Computed values

With LAK, we obtain for Al6AsN5 [P31m] (remark: doubtful) a harmonic mean of the directional hole effective masses of 1.834 m_0.
With TM, we obtain for hexagonal Co4PdCu [P-6] (+1.6% [11-20] uniaxial strain) a theoretical band-gap energy of 0.0 eV.
With TASK, we obtain for cubic Ba2GaNbO6 [Fm-3m] (remark: doubtful) a me* of 1.78 m_0.
Calculations on orthorhombic Sr4Ga3Ge [Pmm2] with SevenNet-0 (machine-learned potential) yield a lowest optical-branch frequency at the BZ center (negative for an imaginary mode) of 36.63 cm⁻¹.
With vdW-DF-cx, we obtain for tetragonal Hg2Zn5Te7 [I-4m2] a theoretical minimum direct energy gap of 0.509 eV.
With GGA-PBEsol, we obtain for tetragonal Mg2NaAlTe4 [I-42m] a theoretical minimum direct energy gap of 2.161 eV.
Calculations on monoclinic InAlPSb [P21/m] with GGA-PBEsol yield a length of lattice vector a of 3.667 Å, a lattice constant b of 4.951 Å, a c of 9.764 Å, a calculated density of 5.527 g/cm3, a mean nearest-neighbour (NN) spacing of 2.589 Å and a conventional unit-cell parameter β of 93.19 deg.
With SevenNet-0 (machine-learned potential), we obtain for trigonal Ga6P2BiSb3 [P3m1] a bulk elastic modulus of 43 GPa.
Calculations on orthorhombic CuInSn [Fmm2] with DFT-LDA (remark: doubtful: it includes the strain energy of another functional's geometry) yield a formation enthalpy of 0.0 eV per atom.
Calculations on rhombohedral AlCuS2 [R-3m] with r2SCAN meta-GGA yield a formation enthalpy of -0.9 eV per atom.
With r2SCAN meta-GGA, we obtain for orthorhombic FeCo3Ni [Pmm2] (remark: not the ground state; doubtful: the cells may be in different spin or electronic states, so their differences needn't come from the stated change) a net magnetization of 0.6 Bohr magnetons per atom.
With HSE06 hybrid DFT, we obtain for triclinic Cu2HPSe4 [P1] a theoretical minimum direct energy gap of 1.367 eV.
Calculations on TaNbO5 [Pm] (at 2.5 GPa) with HSE06@PBE yield a theoretical minimum direct energy gap of 4.368 eV.
With revM06, we obtain for orthorhombic germanium diselenide [Fdd2] (biaxially strained by +2.4% in the (100) plane) a theoretical band-gap energy of 4.2 eV. Experiment gives unstrained GeSe2 (amorphous) an optical gap of 2.18 eV (298 K, Tauc gap).
Calculations on tetragonal Ba5AuZn4 [P4/mmm] with r2SCAN meta-GGA yield a theoretical band-gap energy of 0.0 eV.
Calculations on hcp copper with GGA-PBEsol yield a volume per atom of 11 Å^3/atom. Experimentally, Cu (Fm-3m) has a volume of 11.81 Å³/atom (diffraction).
Calculations on V2C [P-3m1] with HSE06 hybrid DFT yield a mean density of states in a window of roughly ±0.2 eV centred on EF of 0.317 states/eV per atom.
With Vashishta (force field), we obtain for coesite (silica) (biaxially strained by +1.6% in the (010) plane) a strain energy of 1.773 meV per atom and an avg. in-plane stress (+ = tension) of 1.476 GPa.
Calculations on rhombohedral Ag3CuCl8 [R-3m] with r2SCAN meta-GGA yield a formation enthalpy of -0.5 eV per atom.
With HSE06 hybrid DFT, we obtain for monoclinic MgCdHg4S6 [Cm] (-1.6% [100] uniaxial strain) a theoretical minimum direct energy gap of 1.343 eV, a strain energy of 1.058 meV per atom and a σ_uniaxial (tensile > 0) of -0.802 GPa.
With vdW-DF2, we obtain for monoclinic PtAgO2 [P2/m] a Hill shear modulus of 32.47 GPa, a modulus of elasticity (Hill average) of 88.41 GPa, a polycrystalline Poisson's ratio ν (Hill average) of 0.361, a longitudinal acoustic velocity (polycrystalline average) of 4.031 km s⁻¹ and a shear sound speed (polycrystalline) of 1.879 km s⁻¹.
Calculations on body-centered cubic titanium with PET-OMat-S (machine-learned potential) (remark: doubtful: the cell is unstable against strain in DFT) yield a bulk elastic modulus of 94 GPa. As measured, it has a bulk modulus of 89.6 GPa (β, adiabatic, just above the α-β transformation temperature).
With r2SCAN meta-GGA, we obtain for orthorhombic Ta3Ti2W3 [Immm] (+1.6% [001] uniaxial strain) a length of lattice vector a of 3.216 Å, a lattice constant b of 4.517 Å, a c of 18.67 Å, a calculated density of 14.58 g/cm3, a mean nearest-neighbour (NN) spacing of 2.736 Å and a shortest W nearest-neighbour distance of 2.700 Å.
Calculations on monoclinic AgVI4 [C2] with GGA-PBEsol yield a net magnetization of 0.0 Bohr magnetons per atom.
Calculations on triclinic C6H6In2F2S4 [P-1] (at 1 GPa) with HSE06+D3 yield a calculated density of 2.710 g/cm3, a mean nearest-neighbour (NN) spacing of 1.380 Å and a mean radius of the first coordination shell around the sulfur site of 1.344 Å.
Calculations on Ti2WMn3 [P4/mmm] with MACE-MPA-0 (machine-learned potential) yield a formation enthalpy of -0.3 eV per atom.
With GGA-PBEsol, we obtain for rhombohedral In2Al3N3P2 [R3m] (+1.5% [0001] uniaxial strain) a mean density of states in a window of roughly ±0.2 eV centred on EF of 0.129 states/eV per atom, a strain energy of 2.469 meV per atom and a σ_uniaxial (tensile > 0) of 3.100 GPa.
With r2SCAN+SOC, we obtain for Ca2PdAu3In2 [P3m1] (at 2 GPa) a mean density of states in a window of roughly ±0.2 eV centred on EF of 0.453 states/eV per atom.
Calculations on HfSnPtSe6 [P3m1] with rev-vdW-DF2 yield a mean density of states in a window of roughly ±0.2 eV centred on EF of 0.117 states/eV per atom.
Calculations on orthorhombic RuAs4 [C2221] with GGA-PBEsol yield a formation enthalpy of -0.2 eV per atom.
Calculations on monoclinic SrPbNb4O12 [P2/m] (at the lattice parameters of BaSrNb4O12) with r2SCAN meta-GGA yield a theoretical minimum direct energy gap of 3.521 eV.
With v2-sregTM, we obtain for tetragonal Ti2NiZn5 [I4/mmm] (biaxially strained by +1% in the (110) plane) a theoretical band-gap energy of 0.0 eV.